r²SCAN run on HfCa4O6(11-20) (R-3c) finished: ionization potential (IP) = 4.65 eV
r²SCAN run on WC (P63/mmc), spin-unpolarized finished: volume per atom = 10.5 Å³/atom; vs experimental value: WC (P-6m2): volume = 10.38 Å³/atom (diffraction)
r²SCAN run on K2NiF4-type Ca2SiO4 (I4/mmm) finished: volume per atom = 10.6 Å³/atom; vs experimental value: Ca2SiO4 (P21/c): volume = 12.32 Å³/atom (diffraction)
the study of adsorption in HSE06 (starting from r2SCAN+rVV10's structures) run on MoAg2O4(010) (Cmcm), slab: large finished: CO adsorption energy (HSE06) = -0.21 eV
r2SCAN+rVV10 run on Mo30CsSb12P24 (Pmm2) finished: net magnetization = 0.00 μB per atom
r²SCAN run on ordered Ta0.5Nb0.5Re(211) (Fm-3m) finished: E_vac − EF = 4.06 eV
r2SCAN+rVV10 run on Be2HgTe3 (Cmc21) finished: net magnetization = 0.00 μB per atom
r2SCAN+rVV10 run on C3S2(001) (Cmce) finished: specific surface energy = 0.10 J m⁻²
r2SCAN+U run on MnNiSi2O6 (P21/c) finished: net magnetization = 0.00 μB per atom
HSE run on Mg2BiLuO6 (R3) finished: calculated band-gap energy = 3.33 eV
r2SCAN+D3 run on ZnMgCaCs3As3(100) (Aem2) finished: IE (semilocal DFT) = 1.48 eV, CBM depth below vacuum (semi-local functional) = 0.11 eV
band alignment (HSE06, as a correction to r2SCAN) run on Ta4NiMg3Bi2La2Sr4O24(1-11) (P-1), against: InP (remark: from the mean of two faces 1.3 eV apart; about 1.0 eV less on a face of like energy) finished: Ev(InP) − Ev at the HSE06 level = 0.27 eV, limiting band-offset barrier for carriers from InP at the most stable face (HSE06) = 0.27 eV
r2SCAN+rVV10 run on VScTe2 (P-3m1) finished: enthalpy of formation = -0.98 eV atom⁻¹
r²SCAN run on Hf3B4O12 (I-43d) finished: net magnetization = 0.00 μB per atom
r²SCAN run on BeLa2SiO2 (P63/mmc) finished: ρ = 5.25 g cm⁻³, formation energy with respect to competing phases = 69 meV atom⁻¹, cohesive energy = 5.92 eV atom⁻¹
r²SCAN run on MoCrAl3Si (P2/c) finished: compression modulus = 132 GPa
r2SCAN+rVV10 run on TlIn2Ga2O10As(100) (P-1) finished: CBM depth below vacuum (semi-local functional) = 5.38 eV, IE (semilocal DFT) = 7.15 eV
r²SCAN run on Ir2CsO6 (Fd-3m), neutral O vacancy finished: net moment change per monovacancy (ΔM_vac) = 0.00 μ_B
r²SCAN run on Co2TiScSi2(011) (P21/c) (remark: on (011), with the saddle 0.42 eV below the gas) finished: DFT-r2SCAN reaction barrier for N2 dissociation starting from the free molecule and clean surface = 0.00 eV
r²SCAN run on Sn30Mo2Ge15Si15Sb2 (P1) finished: enthalpy of formation = 0.19 eV atom⁻¹
r2SCAN+U run on MnNi5O6 (C2/m) (remark: the magnetic order is undecided) finished: net magnetization = 0.00 μB per atom
GGA-PBEsol run on Pt2Ir6B8IBr2 (P-1) finished: shear modulus G = 24 GPa, E-modulus = 60 GPa
r²SCAN run on Au5K (P6/mmm) finished: calculated band-gap energy = 0.00 eV
r²SCAN run on NaLa6Hf10Se6S20 (C2/m) finished: ρ = 6.09 g cm⁻³, formation energy with respect to competing phases = 0 meV atom⁻¹, cohesive energy = 5.78 eV atom⁻¹, DOS at the Fermi level = 0.29 per eV per atom